{"formula": "TiAu2In", "sg": "Fm-3m", "xc": "PET-OMAD-S (machine-learned potential)", "atomic volume [Å³ per atom]": 17.6, "experimental value": "volume 17.38 Å³/atom (diffraction)"}
{"formula": "Ga3NP2", "sg": "I-4m2", "case": "+0.75% biaxial strain in the (001) plane", "xc": "PBEsol", "remark": "doubtful", "mean in-plane normal stress in the tension-positive convention [GPa]": 1.191}
{"formula": "calcium carbide", "sg": "I4/mmm", "case": "+0.8% biaxial strain parallel to (100)", "xc": "PET-OMAD-S (machine-learned potential)", "E(ε) − E(0) [meV atom⁻¹]": 1.114, "mean in-plane normal stress in the tension-positive convention [GPa]": 1.427}
{"formula": "zinc-blende SiGe", "sg": "F-43m", "case": "-2.4% biaxial strain parallel to (001)", "xc": "GFN1-xTB (tight binding)", "remark": "without LO-TO splitting", "highest-frequency Γ mode without LO–TO splitting [cm^-1]": 350, "experimental value": "Si0.5Ge0.5 (diamond-type random alloy, Fd-3m): highest zone-centre phonon 490 cm⁻¹ (film, 300 K, Raman scattering)"}
{"formula": "WMoCSi", "sg": "P3m1", "xc": "PBEsol", "Debye temperature from elastic wave velocities [K]": 573.3}
{"formula": "w-indium nitride", "case": "at 1.5 GPa", "xc": "PET-OMAD-S (machine-learned potential)", "stiffness matrix element C44 [GPa]": 42.87, "Poisson's ratio (Voigt–Reuss–Hill average)": 0.342, "longitudinal wave velocity of the polycrystalline aggregate [km/s]": 5.380, "transverse wave speed cT in a polycrystalline solid [km/s]": 2.636, "Debye temperature from elastic wave velocities [K]": 354.7, "experimental value": "InN (P63mc): C44 55 GPa (film, grazing-incidence inelastic x-ray scattering); InN (P63mc) at ambient pressure: Debye temperature 660 K (calorimetric, fit over narrow temperature range, heat capacity Debye fit)"}
{"formula": "LiAsCl6", "sg": "R-3", "xc": "PBEsol", "remark": "doubtful", "electron effective mass m* [m_0]": 0.86}
{"formula": "rorisite (CaFCl)", "sg": "P4/nmm", "xc": "HSE06@PBE", "calculated smallest direct gap [eV]": 7.329}
{"formula": "AuCu3-type YIn3", "sg": "Pm-3m", "xc": "PBEsol", "density of states within about 0.2 eV of the Fermi energy [states/eV per atom]": 0.443, "average Fermi velocity [10⁵ m/s]": 7.244, "direction-averaged ωp [eV]": 6.419, "orientation-averaged ρλ product [10⁻¹⁶ Ω m²]": 10.95}
{"formula": "sphalerite-type cadmium selenide", "xc": "Stillinger-Weber (force field)", "atomic volume [Å³ per atom]": 27.7, "experimental value": "CdSe (P63mc): volume 28.05 Å³/atom (diffraction)"}
{"formula": "WNb2", "sg": "P-3m1", "xc": "PBEsol", "density [g/cm^3]": 12.21, "avg. NN distance rNN [Å]": 2.789, "length of lattice vector a [Å]": 4.557, "length of lattice vector c [Å]": 2.795, "average Nb-site bond length (8 nearest neighbors) [Å]": 2.791}
{"formula": "rock-salt lead sulfide", "case": "at 4.5 GPa", "xc": "PBEsol", "atomic volume [Å³ per atom]": 24.0, "experimental value": "PbS (Fm-3m) at ambient pressure: volume 25.91 Å³/atom (150 K, diffraction)"}